First-principles data

Compound	Symmetry	System	Theory	Remark	Result	experiment
MnFeCoNi	Pmmm	-	DFT (PBE)	-	density of states within about 0.2 eV of the Fermi level 0.943 states/eV per atom; spin polarisation near the Fermi level -60.84 %; largest spin moment on one atom 3.178 μB	-
SnGePb6	P-42m, no. 111	under biaxial strain of -0.75% in the (001) plane	PET-MAD-S 1.6 (machine-learned potential)	-	volume 38.0 Å³/atom	-
cubic SrTiO3	Pm-3m, no. 221	uniaxial [001] strain of -3%	TPSS	-	theoretical smallest direct gap 2.412 eV	unstrained SrTiO3 (cubic perovskite, Pm-3m): smallest direct gap 3.75 eV
Sb4Se3Te3	-	sheet	DFT (PBE)	-	formation energy -0.20 eV/atom	-
bcc Pt	-	-	DFT (PBE)	-	volume 15.8 Å³/atom	Pt (Fm-3m): volume 15.08 Å³/atom (diffraction)
NaMnVO5	Pmn21	-	PBE+U	-	theoretical gap between filled and empty bands at the mesh's k-points, which can be wider than the band gap (0 if under 0.1 eV) 0.44 eV	-
Tl2SnCl6	Fm-3m, no. 225	-	DFT (PBE)	-	lowest optical phonon at the zone centre (negative if imaginary) -35.53 cm⁻¹; mean electronic relative permittivity 3.523; long-wavelength refractive index (mean over directions) 1.877; birefringence (extraordinary less ordinary index) 0.000	refractive index 1.886 (powder, at 589 nm, grain immersion in white light)
rock-salt InSb	-	-	DFT (PBE)	without LO-TO splitting	highest zone-center phonon frequency 98 cm-1	InSb (zinc blende, F-43m): highest zone-centre phonon 180 cm⁻¹ (Raman spectroscopy)
α-LiGaO2	R-3m, no. 166	-1.5% [0001] uniaxial strain, lateral dimensions fixed	PET-OMat-S (machine-learned potential)	-	energy relative to the unstrained cell 1.462 meV/atom; uniaxial stress, positive in tension -3.370 GPa	-
Mg2Zn3O5	R3m, no. 160	under biaxial strain of -2.25% in the (11-20) plane	PET-MAD-S 1.6 (machine-learned potential)	-	volume 11.5 Å³/atom	-
Zn5S4Se	I-4m2, no. 119	-	r2SCAN meta-GGA	-	theoretical smallest direct gap 2.443 eV	-
BaBrI	-	two-dimensional structure	HSEsol	doubtful	ionization energy 7.93 eV	-
Ca2MgPbGe2	P-4m2, no. 115	under biaxial strain of -2.4% in the (110) plane	DFT (PBE)	doubtful	density of states within about 0.2 eV of the Fermi level 0.206 states/eV per atom	-
AlB5Sb6	P-62m, no. 189	-	rVV10	without LO-TO splitting	highest zone-center phonon frequency 731 cm-1	-
KNbO3	P4mm, no. 99	uniaxial [100] strain of +2%	DFT (PBEsol)	-	theoretical smallest direct gap 2.323 eV	-
La3MnBr3	Pm-3m, no. 221	-	PET-OMat-S (machine-learned potential)	not the ground state	lowest optical phonon at the zone centre (negative if imaginary) 28.04 cm⁻¹	-
Mg2PCl	R3m, no. 160	under biaxial strain of +1.2% in the (0001) plane	DFT (PBE)	-	lattice constant a 4.302 Å; lattice constant c 19.68 Å; density 1.817 g/cm³; mean distance to the nearest neighbour 2.487 Å; shortest distance from P to its first shell of neighbours 2.389 Å; longest distance from P to its first shell of neighbours 2.497 Å	-
HfSc	Cmmm, no. 65	-	LDA (VWN)	-	density of states within about 0.2 eV of the Fermi level 2.032 states/eV per atom	-
InAlSb2	P-4m2	at 8 GPa	r2SCAN+D3(BJ)	-	theoretical smallest direct gap 1.412 eV	-
MgCd2PAs	P3m1, no. 156	uniaxial [11-20] strain of +1.2%	DFT (PBEsol)	-	mean transverse strain -0.402 %	-
FeCo9	Amm2, no. 38	-3% [010] uniaxial strain, lateral dimensions fixed	DFT (PBE)	-	net magnetic moment 1.68 μB/atom	-
LaLuAl2O6	I-42m, no. 121	-	DFT (PBEsol)	-	hole mass (harmonic mean over directions) 1.047 m_e	-
β-TeO3	-	+3.38% [0001]/[11-20] shear strain	HSE06+D3(BJ)	-	theoretical band gap 2.69 eV	unstrained TeO3 (VF3-type rhombohedral (phase I, beta-TeO3), R-3c): band gap 3.25 eV (powder)
Sn5Ge3Si4	P3m1, no. 156	uniaxial [1-100] strain of -1.5%	PET-OMat-S (machine-learned potential)	-	energy relative to the unstrained cell 1.563 meV/atom; uniaxial stress, positive in tension -1.192 GPa	-
NiPt	Pm-3m, no. 221	at 1.5 GPa	DFT (PBEsol)	-	density of states within about 0.2 eV of the Fermi level 1.646 states/eV per atom; mean Fermi velocity 3.220 10⁵ m/s; enthalpy relative to the CuPt type structure 34.28 meV/atom	-
WIrAl3	I4mm	-	r2SCAN meta-GGA	-	formation energy -0.36 eV/atom	-
HfO2	P42/nmc	-3.6% biaxial strain in the (100) plane	DFT (PBEsol)	doubtful	lowest optical phonon at the zone centre (negative if imaginary) 67.22 cm⁻¹	-
HfZr2S6	Immm, no. 71	-	PET-OMat-S (machine-learned potential)	-	volume 20.4 Å³/atom	-
Sn2GePb2	Imm2, no. 44	-	PET-OMAD-S (machine-learned potential)	-	lowest optical phonon at the zone centre (negative if imaginary) 19.02 cm⁻¹	-
trigonal kalsilite (KAlSiO4)	-	under biaxial strain of -3% in the (0001) plane	DFT (PBEsol)	-	mean electron effective mass 0.48 m_e	-
Ga3AlO6	Cm	+2.25% shear strain between [100] and [010]	DFT (PBEsol)	-	energy relative to the unstrained cell 1.591 meV/atom; shear stress 2.227 GPa	-
Sr2ZrTiO6	P4mm, no. 99	-	DFT (PBE)	-	density 5.056 g/cm³; mean distance to the nearest neighbour 2.118 Å; lattice constant a 4.044 Å; lattice constant c 8.241 Å; shortest distance from Ti to another atom 1.827 Å	-